Simulation summary

crystal  symmetry  functional  remark  result  expt.
lithium metagermanate (Li2GeO3)  Cmc21  SCAN  -  lattice parameter along the a axis 9.579 Å; b-axis length 5.446 Å; cell length c 4.850 Å  a = 9.634, b = 5.481, c = 4.843 Å (diffraction, on the paper's own axes)
Zn3P2S8  P-4n2  MS2  -  lattice parameter along the a axis 7.841 Å; cell length c 9.039 Å  a = 7.823, c = 9.053 Å (diffraction)
Zn2MoO4(SeO3)  P21  AM05  -  lattice parameter along the a axis 5.131 Å; b-axis length 8.516 Å; cell length c 7.317 Å; angle between the a and c axes 99.67 °  -
C16 Zr2Ni  -  RPBE  -  lattice parameter along the a axis 6.550 Å; cell length c 5.292 Å  a = 6.483, c = 5.267 Å (CuAl2 (C16) type, 298 K)
orthorhombic bismuth orthotantalate  -  PBE  -  lattice parameter along the a axis 5.739 Å; b-axis length 11.917 Å; cell length c 5.041 Å  a = 5.638, b = 11.773, c = 4.961 Å (diffraction, on the paper's own axes)
galenobismutite (PbBi2S4)  -  r2SCANh  it relaxed far from the starting structure  lattice parameter along the a axis 12.209 Å; b-axis length 4.044 Å; cell length c 14.743 Å  a = 11.79, b = 14.59, c = 4.1 Å (orthorhombic galenobismutite, Pnam, Pnam setting, X-ray diffraction, on the paper's own axes)
pentasilver orthoperiodate (Ag5IO6)  R-3c  vdW-DF3-opt2  -  lattice parameter along the a axis 5.894 Å; cell length c 32.731 Å  a = 5.937, c = 32.147 Å (diffraction)
monoclinic perovskite bismuth manganese trioxide  C2/c  LDA  -  lattice parameter along the a axis 9.355 Å; b-axis length 5.372 Å; cell length c 9.499 Å; angle between the a and c axes 108.12 °  a = 9.552, b = 5.627, c = 9.878 Å (single crystal, 300 K, single-crystal X-ray diffraction, on the paper's own axes)
SmBiW2O9  Pnma  PBE+U  -  lattice parameter along the a axis 33.071 Å; b-axis length 5.756 Å; cell length c 3.988 Å  a = 32.38, b = 5.664, c = 3.996 Å (293 K, diffraction, on the paper's own axes)
geversite (platinum diantimonide)  -  MS2  -  lattice parameter along the a axis 6.464 Å  a = 6.43 Å (cubic)
KY(TeO3)2  Pnma  PBE0  -  lattice parameter along the a axis 13.725 Å; b-axis length 5.996 Å; cell length c 8.819 Å  a = 13.563, b = 5.991, c = 8.56 Å (298 K, diffraction, on the paper's own axes)
Sc5Pb3  P63/mcm  r2SCAN+rVV10  -  lattice parameter along the a axis 8.480 Å; cell length c 6.155 Å  a = 8.467, c = 6.158 Å (diffraction)